Calculated properties

EAM (force field) predicts that TiTaW2 [P4mm] has an elastic stiffness coefficient c44 of 122.1 GPa, a polycrystalline Poisson's ratio ν (Hill average) of 0.300, a polycrystalline longitudinal elastic wave velocity vl of 4.815 km/s, a transverse elastic wave velocity in the polycrystal of 2.571 km/s and a Debye temperature from elastic constants of 334.7 K.
PBEsol gives Li2AgPb [F-43m] an elastic stiffness coefficient c44 of 39.92 GPa and a polycrystalline Poisson's ratio ν (Hill average) of 0.319.
PBE gives face-centered cubic Li an elastic stiffness coefficient c44 of 11.38 GPa and a polycrystalline Poisson's ratio ν (Hill average) of 0.322. When Li (bcc, Im-3m) is measured, the Poisson's ratio is 0.36.
Stillinger-Weber (force field) gives Zn2HgSeTe2 [I-4m2] an elastic stiffness coefficient c44 of 27.55 GPa, a polycrystalline Poisson's ratio ν (Hill average) of 0.336, a polycrystalline longitudinal elastic wave velocity vl of 3.565 km/s, a transverse elastic wave velocity in the polycrystal of 1.772 km/s and a Debye temperature from elastic constants of 194.9 K.
r2SCAN gives NbRuSi [F-43m] an elastic stiffness coefficient c44 of 68.47 GPa, an intraband plasma frequency ωp (isotropic average) of 4.803 eV, a direction-averaged resistivity scaling figure of merit (ρ0λ) of 7.870 10⁻¹⁶ Ω m², a polycrystalline Poisson's ratio ν (Hill average) of 0.369, a polycrystalline longitudinal elastic wave velocity vl of 6.106 km/s and a transverse elastic wave velocity in the polycrystal of 2.778 km/s.
PET-OMAD-S (machine-learned potential) predicts that In2AlP3 [I-4m2] has an elastic stiffness coefficient c44 of 44.28 GPa, a polycrystalline Poisson's ratio ν (Hill average) of 0.295, a Vickers hardness predicted by an empirical model of 5.094 GPa, a polycrystalline longitudinal elastic wave velocity vl of 5.319 km/s, a transverse elastic wave velocity in the polycrystal of 2.870 km/s and a Debye temperature from elastic constants of 332.4 K.
PET-OMAD-S (machine-learned potential) gives YCo3B2 [P6/mmm] an elastic stiffness coefficient c44 of 127.3 GPa, a polycrystalline Poisson's ratio ν (Hill average) of 0.275, a polycrystalline longitudinal elastic wave velocity vl of 6.838 km/s, a transverse elastic wave velocity in the polycrystal of 3.807 km/s and a Debye temperature from elastic constants of 576.2 K. In the lab, it shows a Debye temperature of 573 K (calorimetric, specific heat).
PET-OMAD-S (machine-learned potential) gives ordered Mg0.5Cd0.5Se [P3m1] an elastic stiffness coefficient c44 of 11.32 GPa, a polycrystalline Poisson's ratio ν (Hill average) of 0.376, a polycrystalline longitudinal elastic wave velocity vl of 3.783 km/s, a transverse elastic wave velocity in the polycrystal of 1.687 km/s and a Debye temperature from elastic constants of 188.5 K.
PBEsol gives zinc-blende CdS [F-43m] (at 2 GPa) an elastic stiffness coefficient c44 of 24.49 GPa, a polycrystalline Poisson's ratio ν (Hill average) of 0.394, a polycrystalline longitudinal elastic wave velocity vl of 4.300 km/s, a transverse elastic wave velocity in the polycrystal of 1.796 km/s and a Debye temperature from elastic constants of 209.8 K. Experiment gives CdS (P63mc) at ambient pressure a Poisson's ratio of 0.364 (isotropic average of measured elastic constants), a longitudinal speed of sound of 4.47 km/s, a transverse speed of sound of 1.79 km/s and a Debye temperature of 216 K (calorimetric, low-temperature limit, T = 0; Mn impurity present).
PBEsol gives TaWNb2 [Fm-3m] an elastic stiffness coefficient c44 of 50.10 GPa, an intraband plasma frequency ωp (isotropic average) of 8.695 eV, a direction-averaged resistivity scaling figure of merit (ρ0λ) of 4.838 10⁻¹⁶ Ω m², a polycrystalline Poisson's ratio ν (Hill average) of 0.377, a polycrystalline longitudinal elastic wave velocity vl of 4.719 km/s and a transverse elastic wave velocity in the polycrystal of 2.095 km/s.
PET-OMAD-S (machine-learned potential) gives BaHgO2 [R-3m] an elastic stiffness coefficient c44 of 7.05 GPa, a polycrystalline Poisson's ratio ν (Hill average) of 0.380, a polycrystalline longitudinal elastic wave velocity vl of 3.200 km/s, a transverse elastic wave velocity in the polycrystal of 1.406 km/s and a Debye temperature from elastic constants of 165.1 K.
PET-OMAD-S (machine-learned potential) gives PdAuSn [I4/mmm] an elastic stiffness coefficient c44 of 25.41 GPa, a polycrystalline Poisson's ratio ν (Hill average) of 0.383, a polycrystalline longitudinal elastic wave velocity vl of 3.539 km/s, a transverse elastic wave velocity in the polycrystal of 1.540 km/s and a Debye temperature from elastic constants of 196.0 K.
MACE-MPA-0 (machine-learned potential) predicts that NbIr [P4/mmm] has an elastic stiffness coefficient c44 of 100.4 GPa, a polycrystalline Poisson's ratio ν (Hill average) of 0.317, a polycrystalline longitudinal elastic wave velocity vl of 5.155 km/s, a transverse elastic wave velocity in the polycrystal of 2.669 km/s and a Debye temperature from elastic constants of 351.4 K.
PET-OMAD-S (machine-learned potential) predicts that TaMoN [P4/nmm] has an elastic stiffness coefficient c44 of 143.1 GPa, a polycrystalline Poisson's ratio ν (Hill average) of 0.278, a polycrystalline longitudinal elastic wave velocity vl of 6.261 km/s, a transverse elastic wave velocity in the polycrystal of 3.472 km/s and a Debye temperature from elastic constants of 501.2 K.
LDA gives B2 NiAl an elastic stiffness coefficient c44 of 134.3 GPa, a polycrystalline Poisson's ratio ν (Hill average) of 0.308, a polycrystalline longitudinal elastic wave velocity vl of 6.886 km/s, a transverse elastic wave velocity in the polycrystal of 3.628 km/s and a Debye temperature from elastic constants of 537.1 K. Experiment gives it a C44 of 113 GPa (β2 (CsCl type), single crystal, 298 K) and a Poisson's ratio of 0.31 (single crystal, aggregate average of measured single-crystal constants).
PET-MAD-S 1.6 (machine-learned potential) predicts that TiWN [P4/nmm] has an elastic stiffness coefficient c44 of 102.7 GPa, a polycrystalline Poisson's ratio ν (Hill average) of 0.299, a polycrystalline longitudinal elastic wave velocity vl of 5.566 km/s, a transverse elastic wave velocity in the polycrystal of 2.982 km/s and a Debye temperature from elastic constants of 433.6 K.
PET-OMAD-S (machine-learned potential) predicts that MgCdHgS3 [P3m1] has an elastic stiffness coefficient c44 of 13.71 GPa, a polycrystalline Poisson's ratio ν (Hill average) of 0.376, a polycrystalline longitudinal elastic wave velocity vl of 3.976 km/s, a transverse elastic wave velocity in the polycrystal of 1.771 km/s and a Debye temperature from elastic constants of 205.8 K.
PET-OMAD-S (machine-learned potential) predicts that wurtzite BAs has an elastic stiffness coefficient c44 of 88.50 GPa, a polycrystalline Poisson's ratio ν (Hill average) of 0.200, a Vickers hardness predicted by an empirical model of 15.97 GPa, a polycrystalline longitudinal elastic wave velocity vl of 7.354 km/s, a transverse elastic wave velocity in the polycrystal of 4.504 km/s and a Debye temperature from elastic constants of 619.4 K. Experiment gives BAs (cubic, F-43m) a Poisson's ratio of 0.22. Experiment gives BAs (sphalerite, F-43m) a Knoop hardness of 1900 kgf/mm². Experiment gives BAs (zincblende, F-43m) a Debye temperature of 800 K.
PET-OMAD-S (machine-learned potential) gives 2H-CuGaO2 an elastic stiffness coefficient c44 of 24.09 GPa, a polycrystalline Poisson's ratio ν (Hill average) of 0.347, a polycrystalline longitudinal elastic wave velocity vl of 6.130 km/s, a transverse elastic wave velocity in the polycrystal of 2.970 km/s and a Debye temperature from elastic constants of 448.1 K.
PET-OMAD-S (machine-learned potential) gives ordered AlP0.5Sb0.5 [P3m1] an elastic stiffness coefficient c44 of 26.03 GPa, a polycrystalline Poisson's ratio ν (Hill average) of 0.294, a Vickers hardness predicted by an empirical model of 4.494 GPa, a polycrystalline longitudinal elastic wave velocity vl of 5.391 km/s, a transverse elastic wave velocity in the polycrystal of 2.913 km/s and a Debye temperature from elastic constants of 333.4 K.
SevenNet-l3i5 (machine-learned potential) gives HfZr2NbN4 [I-4m2] an elastic stiffness coefficient c44 of 79.05 GPa, a polycrystalline Poisson's ratio ν (Hill average) of 0.320, a polycrystalline longitudinal elastic wave velocity vl of 6.755 km/s, a transverse elastic wave velocity in the polycrystal of 3.478 km/s and a Debye temperature from elastic constants of 509.3 K.
PET-OMAD-S (machine-learned potential) gives MoZr2C2N [P3m1] an elastic stiffness coefficient c44 of 177.6 GPa, a polycrystalline Poisson's ratio ν (Hill average) of 0.258, a polycrystalline longitudinal elastic wave velocity vl of 7.723 km/s, a transverse elastic wave velocity in the polycrystal of 4.408 km/s and a Debye temperature from elastic constants of 645.4 K.
PBEsol predicts that B2 CuSc [Pm-3m] has an elastic stiffness coefficient c44 of 53.88 GPa, a polycrystalline Poisson's ratio ν (Hill average) of 0.306, a polycrystalline longitudinal elastic wave velocity vl of 5.420 km/s, a transverse elastic wave velocity in the polycrystal of 2.866 km/s and a Debye temperature from elastic constants of 375.3 K.
PBEsol gives rock-salt BaTe an elastic stiffness coefficient c44 of 11.14 GPa, a polycrystalline Poisson's ratio ν (Hill average) of 0.264, a polycrystalline longitudinal elastic wave velocity vl of 3.278 km/s, a transverse elastic wave velocity in the polycrystal of 1.856 km/s and a Debye temperature from elastic constants of 176.9 K.